Computed values

[GGA-PBE] Ti2MoHfO8 (P2): net magnetic moment = 0.15 μB/atom
[GGA-PBEsol] NdSmZn2 (Fm-3m): net magnetic moment = 2.45 μB/atom
[r²SCAN] Ni4MgLi3O8 (R-3m): net magnetic moment = 0.31 μB/atom
[GGA-PBE] Cr2CdSe4 spinel: net magnetic moment = 0.86 μB/atom; vs lab value: saturation moment per atom = 0.8571 μB (powder, SQUID magnetometry at low temperature)
[RPBE] Pb2MnHgO4 (P4/mmm): net magnetic moment = 0.00 μB/atom
[GGA-PBEsol] Ni2GeO4 (Fd-3m), +1.5% biaxial strain in the (001) plane: net magnetic moment = 0.57 μB/atom
[GGA-PBE] CrTiNbN3 (P3m1) (remark: doubtful): net magnetic moment = 0.37 μB/atom
[optB86b-vdW] V2SSe3 (P3m1): net magnetic moment = 0.27 μB/atom
[PBE+U] V3InO8 (Pnnm): net magnetic moment = 0.17 μB/atom
[rVV10] C14 Laves phase TiFe2 (P63/mmc): net magnetic moment = 0.35 μB/atom
[PBE+U] Na6Mn2O5 (P42/mnm): net magnetic moment = 0.00 μB/atom
[GGA-PBEsol] CoPd (Pm), +2.25% shear strain between [001] and [010]: net magnetic moment = 1.06 μB/atom; vs lab value: unstrained CoPd (phase not stated): saturation moment per atom = 1.16 μB
[GGA-PBE] VHf2Se6, freestanding sheet: net magnetic moment = 0.13 μB/atom
[GGA-PBE] Mn6ZrGe6 (P6/mmm): net magnetic moment = 0.93 μB/atom
[r2SCAN0] MnCdTe2 (Cm), +3.6% [010] uniaxial strain: net magnetic moment = 0.00 μB/atom
[r²SCAN] CoRhAs (P-62m): net magnetic moment = 0.45 μB/atom
[GGA-PBE] FeGe2 (Fmmm), +2% biaxial strain parallel to (001), zero out-of-plane strain: net magnetic moment = 0.00 μB/atom
[LAK] Fe2CoCu (P2/m), +3.6% biaxial strain in the (001) plane: net magnetic moment = 1.93 μB/atom
[GGA-PBEsol] BaFe2HfO6 (R3), -1.2% biaxial strain in the (0001) plane: net magnetic moment = 0.00 μB/atom
[GGA-PBEsol] RuPt2Ni3Si6 (P4mm): net magnetic moment = 0.04 μB/atom
[GGA-PBE] InFe2Sc2 (P4/mbm): net magnetic moment = 0.66 μB/atom
[GGA-PBE] PbFe4Si3 (R3): net magnetic moment = 0.49 μB/atom
[r²SCAN] HfNiO3 (R-3): net magnetic moment = 0.40 μB/atom
[r²SCAN] L10 FeNi: net magnetic moment = 1.76 μB/atom; vs lab value: FeNi (alloy, Fm-3m): saturation moment per atom = 1.64 μB (magnetic induction)